Simulation summary

When GaCdI$_{3}$ (R-3) is calculated with r²SCAN+rVV10, the volumetric mass density is 5.12 g/cc, the ΔE vs. competing phases is 79 meV atom⁻¹ and the cohesive energy of the solid is 2.24 eV/atom. When scheelite-type ZnSrF$_{4}$ is calculated with r2SCAN, the V/N is 14.4 Å³ per atom. In the lab, it shows a volume of 14.42 Å³/atom (diffraction).